Computed values

| Formula | Space group | System | Method | Remark | Result | observed |
|---|---|---|---|---|---|---|
| SnGeF4 | C2221 | - | GGA-PBEsol | - | ΔE$_f$ -2.17 eV atom⁻¹ | - |
| Mg5CdPb6O12 | I4mm | - | rVV10 | - | ΔE$_f$ -1.67 eV atom⁻¹ | - |
| ZrTi2GeO8 | Pm | - | r²SCAN | - | a-axis lattice constant 5.993 Å; unit-cell parameter b 3.782 Å; lattice parameter c 9.088 Å | - |
| W$_4$Se$_3$Te$_5$ | Pm, No. 6 | - | r2SCAN+rVV10 | - | electronic DOS in a window of about ±0.4 eV centered on the Fermi energy 0.215 states/eV per atom | - |
| H$_2$Al$_2$SO$_3$ | - | neutral V$_{\mathrm{O}}$ (site 3 of 3) in a sheet, calculated in a cell of 32 atoms | GGA-PBEsol | - | separation of the outermost nuclei along the surface normal 5.880 Å; mean radial shift ⟨Δr⟩ of the defect's first neighbours (negative if inward) -1.003 Å; maximum host-atom displacement Δr$_{max}$ 1.007 Å | - |
| L21 Ni$_2$MnSi | - | neutral V$_{\mathrm{Si}}$, relative to the pure elements, supercell of 32 atoms | PET-OMat-S (machine-learned potential) | - | formation energy 2.57 eV | - |
| Bi$_2$Sb$_2$Se$_3$Te$_3$(010) surface | C2/m, No. 12 | thickness t = 4.2 Å | LDA | doubtful: it includes the strain energy of another functional's geometry | surface energy σ 0.47 J m⁻² | - |
| Ag | Fm$\bar{3}$m, No. 225 | - | GGA-PBE | - | volume per atom 17.9 Å^3/atom | volume 16.87 Å³/atom (diffraction) |